crystal; space group; system; theory; remark; result; measured
Sr3GdAl8; R3m; -; r²SCAN+rVV10; 58% if the elements aren't told apart; Wulff area fraction of the main facet family 27 %; -
hexagonal BaPtSb; P-6m2; -; r2SCAN; -; "crystallographic density Dx 8.42 g cm⁻³; E_compound − E_competing phases -65 meV per atom; cohesive energy 4.51 eV/atom; electronic density of states at the Fermi level N(EF) 0.59 per eV per atom"; -
tetragonal Hf2NbTe2; I4/mmm; -; r²SCAN+rVV10; -; heat of formation -0.69 eV/atom; -
tetragonal magnesium silver antimonide; I-4c2; -; HSE06; -; computed band gap 0.32 eV; band gap 0.16 eV (estimate from experiment)
orthorhombic Hg2ZnTe2S; Cmc21; -; HSE06; -; computed band gap 0.79 eV; -
ZnAl2S4; I-4; (121) surface; r2SCAN; -; surface energy γ 0.77 J m⁻²; -
HoCr4Al8; I4/mmm; (100) surface; r2SCAN; -; surface energy γ 1.51 J m⁻²; -
AlTi3N2; P63/mmc; -; r2SCAN; -; "shear modulus 137 GPa; elastic modulus (E) 332 GPa"; -
Sr13Ir2; P-1; (010) surface; r2SCAN; -; surface energy γ 0.35 J m⁻²; -
tetragonal Ni5GeAs; P4/mmm; -; r2SCAN; -; heat of formation -0.24 eV/atom; -
monoclinic BeGeAsP; Cc; -; HSE06; -; "hole Fermi surface complexity factor (HSE06) 1.3; hole mass mh along the lowest-mass direction with the HSE06 hybrid functional 0.17 m₀; HSE06 hole effective mass along the heaviest direction 0.87 m₀; smallest HSE06 direct gap between the top two valence bands near the band edge 0.04 eV; assured hole Fermi surface complexity factor (HSE06) 1.3; assured DOS mass md* for holes from HSE06 0.39 m₀"; -
cubic CoNi3Si8; Pm-3m; spin polarisation off; r2SCAN; -; average volume per atom 12.8 Å^3/atom; -
tetragonal KInSe2; I-42d; -; r2SCAN; -; heat of formation -1.08 eV/atom; -
Ag12Zn12In11RuSe36; Cm; -; r²SCAN+rVV10; -; "site magnetic moment (max.) 0.54 μB; Js 0.00 T; energetic preference for ferromagnetism over the lowest-lying alternative ordering -2 meV per magnetic atom"; -
monoclinic LiSr2Fe2N3; C2/c; neutral vacant nitrogen site, N-rich; r2SCAN; -; energy of formation 2.87 eV; -
strontium hexaaluminate (SrAl12O19); -; -; r2SCAN; -; average volume per atom 9.2 Å^3/atom; -
monoclinic LaY3S6; P21/m; (10-1) slab; r2SCAN; -; surface energy γ 0.78 J m⁻²; -
tetragonal Hf2TaMn3; P4/mmm; spin polarisation off; r2SCAN; -; average volume per atom 15.0 Å^3/atom; -
rhombohedral CaHfN2; R-3m; -; HSE06; -; "computed direct band gap 2.34 eV; computed band gap with SOC 1.41 eV; crystallographic density Dx 7.88 g cm⁻³; E_compound − E_competing phases -178 meV per atom"; -
monoclinic germanium monoarsenide; C2/m; -; vdW-DF-cx; -; "crystallographic density Dx 5.39 g cm⁻³; E_compound − E_competing phases -11 meV per atom"; density 5.37 g/cm³ (SiAs type, directly measured density)
rhombohedral CaNiF6; R-3; -; HSE06; -; computed band gap 4.38 eV; -
BaZnO2; P3121; -; r2SCAN; -; "energy of the self-trapped hole level above the valence band maximum 0.78 eV; EST (hole) 0.277 eV"; -
monoclinic tristrontium magnesium disilicate; C2/c; (11-2) slab; r2SCAN; -; surface energy γ 1.11 J m⁻²; -
tetragonal NiRu; P4/mmm; -; r2SCAN; -; lowest antisite pair formation energy -0.16 eV; -